{"compound": "HfBaSb2", "space_group": "R-3m, rhombohedral", "method": "HSE06", "E_form [eV atom⁻¹]": -0.90}
{"compound": "Zn2HgMgSe4", "space_group": "P-4m2, tetragonal", "method": "PBEsol", "E_form [eV atom⁻¹]": -0.67}
{"compound": "AlInCu2Pt2Ti2", "space_group": "P-4m2, tetragonal", "method": "rMS-RPBEl", "E_form [eV atom⁻¹]": -0.66}
{"compound": "Sr2NF", "space_group": "Fd-3m", "method": "PET-MAD-S 1.6 (machine-learned potential)", "E_form [eV atom⁻¹]": -2.10}
{"compound": "HgSiF6 (mercury(II) hexafluorosilicate)", "space_group": "R-3, rhombohedral", "method": "AM05", "E_form [eV atom⁻¹]": -2.68}
{"compound": "Ti2ZnN", "space_group": "Cmcm", "method": "WC", "E_form [eV atom⁻¹]": -1.30}
{"compound": "MnP-type IrSi", "space_group": "Pnma", "method": "SevenNet-0 (machine-learned potential)", "E_form [eV atom⁻¹]": -0.72, "measured": "formation enthalpy -127.6 kJ/mol (powder, high-temperature mixing calorimetry)"}
{"compound": "PbCuGeAs3", "space_group": "P1, triclinic", "method": "r²SCAN+rVV10", "remark": "doubtful: it includes the strain energy of another functional's geometry", "E_form [eV atom⁻¹]": 0.01}
{"compound": "SnHgCu2SeSTe2", "space_group": "P1, triclinic", "method": "r²SCAN+SOC", "remark": "doubtful: it includes the strain energy of another functional's geometry", "E_form [eV atom⁻¹]": -0.27}
{"compound": "Ga4PNSb2", "space_group": "Amm2, orthorhombic", "method": "r²SCAN+SOC", "E_form [eV atom⁻¹]": -0.05}
{"compound": "Zn6SeTe5", "space_group": "Pmm2", "method": "r2SCAN", "E_form [eV atom⁻¹]": -0.60}
{"compound": "ordered Sn0.2Ge0.2Si0.6", "space_group": "R3m, rhombohedral", "method": "PBEsol", "E_form [eV atom⁻¹]": 0.10}